Formula; Symmetry; Case; Method; Average volume per atom [Å^3/atom]; experiment
Ba2SrV2O8; R3m; -; DFT (r2SCAN); 15.2; -
YAsS; P4/nmm; -; DFT-PBE; 20.8; -
CsTl3F4; Cmm2; -; DFT (r2SCAN); 23.8; -
Li2MgS2; P42/nmc; -; DFT (r2SCAN); 18.3; -
caesium selenide; P63/mmc; -; rev-vdW-DF2; 40.3; -
ordered Sr0.5Ca1.5Cu; Amm2; -; DFT (r2SCAN); 31.9; -
Ta2Os; I4/mcm; -; DFT (r2SCAN); 17.5; -
Sm5Tl3; I4/mcm; -; DFT-PBE; 30.3; -
Sr2MnSbO6; C2/m; -; DFT (r2SCAN); 12.5; -
Li4NF; P4/nbm; -; hybrid DFT (HSE06); 9.3; -
potassium stannate; Cmcm; -; DFT (r2SCAN); 17.6; K2SnO3 (Pnma): volume = 17.66 Å³/atom (diffraction)
BeMnN2; I-42d; -; DFT (r2SCAN); 9.1; -
ScPdAs; P63mc; spin polarization neglected; DFT (r2SCAN); 17.7; -
BaGa2Te4; I-4; -; r2SCAN+rVV10; 36.1; -
RbCoO2; I-42d; -; DFT (r2SCAN); 15.9; -
olivine-type sodium fluoroberyllate; -; -; r2SCAN+rVV10; 12.0; volume = 12.49 Å³/atom (diffraction)
LiBO2; I-42d; -; BEEF-vdW; 7.3; LiBO2 (P21/c): volume = 9.26 Å³/atom (diffraction)
BaNiNpN3; Cmcm; -; DFT (r2SCAN); 15.3; -
UPdAsH; P3m1; -; DFT (r2SCAN); 16.0; -
ScSnS2Cl; Pnma; -; DFT-PBE; 25.6; -
NaReN2; P63/mmc; -; DFT (r2SCAN); 10.4; -
LuMg2TaO6; R3; -; hybrid DFT (HSE06); 11.4; -
LiLa4CoO8; C2/m; -; r2SCAN+U; 12.9; -
LuIrBe; Imm2; -; DFT (r2SCAN); 16.0; -